crystal & space group & functional & result & experiment \\
\hline
BaSrScO3Cl & P-421m & HSE06 hybrid DFT & calculated band gap 5.26 eV & - \\
ordered Hg$_{0.5}$Cd$_{0.5}$O & P4$_1$22, no. 91 & HSE06 hybrid DFT & net spin moment 0.00 μB per atom & - \\
HfW$_2$B$_3$(230) surface & Pnma, no. 62 & r2SCAN meta-GGA & surface formation energy 2.64 J/m^2 & - \\
TaW$_2$Mo$_5$Ge$_4$Si$_{12}$ & P4/mmm, no. 123 & r2SCAN meta-GGA & V/N 13.9 Å^3/atom & - \\
Ni$_5$Pt$_3$(001) surface & Immm, no. 71 & r2SCAN meta-GGA & surface formation energy 2.23 J/m^2 & - \\
SrCu$_9$Si$_4$ & I4/mcm, no. 140 & r2SCAN meta-GGA & V/N 13.5 Å^3/atom & volume 13.78 Å³/atom (diffraction) \\
MnV$_2$Te$_3$ & P6$_3$/mcm, no. 193 & r2SCAN meta-GGA & net spin moment 0.00 μB per atom & - \\
CdZnAlAsSe$_2$ & P2, no. 3 & r2SCAN meta-GGA & bulk elastic modulus 61 GPa & - \\